With DFT-r2SCAN, we obtain for Hg3SeTe2 (I-4m2, no. 119) a lattice constant a of 4.561 Å and a lattice constant c of 19.36 Å.
Calculations on InAlSb2 (I-42d) with DFT-PBEsol yield a lattice constant a of 6.339 Å, a lattice constant c of 12.66 Å, a density of 5.031 g/cm³, a mean distance to the nearest neighbour of 2.709 Å and a shortest distance between two atoms of 2.672 Å.
Calculations on S at the N position (site 1 of 8) in GeN8Si5 (Pm, no. 6) (1 in 24) with DFT (LDA) yield a lattice constant a of 7.763 Å, a lattice constant b of 2.943 Å, a mean distance from the doped site to its 3 nearest neighbours of 2.102 Å and a change in volume per atom of 3.349 %.
Calculations on Li2PNO2 (Cmc21) with DFT-r2SCAN yield a lattice constant a of 9.014 Å, a lattice constant b of 5.384 Å and a lattice constant c of 4.701 Å. Measurements on it find a = 9.069, b = 5.4, c = 4.686 Å (powder X-ray diffraction, on the paper's own axes).
Calculations on Al substituting for Si (site 1 of 2) in Sn2Si3Ge5 (C2) (1 in 9) with DFT-PBEsol yield a lattice constant a of 12.93 Å, a lattice constant b of 5.748 Å, a lattice constant c of 9.141 Å, a mean distance from the doped site to its 4 nearest neighbours of 2.467 Å and a change in volume per atom of 0.795 %.
Calculations on AgIn (P-6m2, no. 187) with DFT-PBEsol yield a lattice constant a of 3.190 Å, a lattice constant c of 4.522 Å, a density of 9.279 g/cm³, a mean distance to the nearest neighbour of 2.916 Å and a shortest distance between two atoms of 2.916 Å.
Calculations on AuCuNi4Sn2 (R-3m, no. 166) with DFT-PBEsol yield a lattice constant a of 4.233 Å and a lattice constant c of 20.93 Å.
With DFT (LDA), we obtain for Cu at the Co position in fluorite-type CoSi2 (1 in 8) a lattice constant a of 5.305 Å, a mean distance from the doped site to its 8 nearest neighbours of 2.365 Å and a change in volume per atom of 1.061 %.
With DFT-PBEsol, we obtain for AsIn2N (R3m, no. 160) a lattice constant a of 3.859 Å and a lattice constant c of 19.76 Å.
Calculations on Si substituting for B (next to 4 As) in InB2PAs2 (P3m1) (1 in 8) with DFT-r2SCAN yield a lattice constant a of 3.683 Å, a lattice constant c of 9.230 Å, a mean distance from the doped site to its 4 nearest neighbours of 2.381 Å and a change in volume per atom of 4.154 %.
With DFT-r2SCAN, we obtain for Au4NI (I-4m2) a lattice constant a of 7.307 Å, a lattice constant c of 4.486 Å, a density of 12.88 g/cm³, a mean distance to the nearest neighbour of 2.239 Å and a shortest distance between two atoms of 2.116 Å.
Calculations on Fe2P (P4/nmm, no. 129) with DFT-PBE yield a lattice constant a of 3.464 Å and a lattice constant c of 5.709 Å.